DFT results

Within r²SCAN, ScPb2NbO6 [Amm2] (remark: doubtful) is found to have a calculated VBM–CBM gap of 3.2 eV. In experiments on ScPb2NbO6 (alloy, Pm-3m), the band gap is 3.2 eV (optical absorption edge).

Within rSCAN, monoclinic Ga3AlO6 [Cm, no. 8] (+1.5% shear strain between [100] and [010]) is found to have a calculated VBM–CBM gap of 3.0 eV. In experiments on Al0.5Ga1.5O3 (alloy, monoclinic beta, C2/m), the band gap is 5.15 eV (film, XPS energy loss onset).

trigonal Sn3Bi2 [P-3m1, no. 164] was studied in HSE06, where its calculated VBM–CBM gap equals 0.0 eV.

Within WC, SnTi2O6 [C2] is found to have a calculated VBM–CBM gap of 3.4 eV.

Within r²SCAN, KLiTa2O6 [C2] (+1% biaxial strain in the (010) plane) is found to have a calculated VBM–CBM gap of 4.7 eV.

trigonal InAl2N3 [P3m1, no. 156] (-3% biaxial strain in the (0001) plane) was studied in LDA, where its calculated VBM–CBM gap equals 1.1 eV.

Within PBE, W3MoS8 [P-6m2] is found to have a calculated VBM–CBM gap of 0.8 eV. As measured, Mo0.25W0.75S2 (alloy, P63/mmc) has a band gap of 2.27 eV (1 layer, 300 K, scanning tunnelling spectroscopy).

Within LDA, orthorhombic Cs2PbCdBr6 [Pmm2, no. 25] is found to have a calculated VBM–CBM gap of 0.5 eV.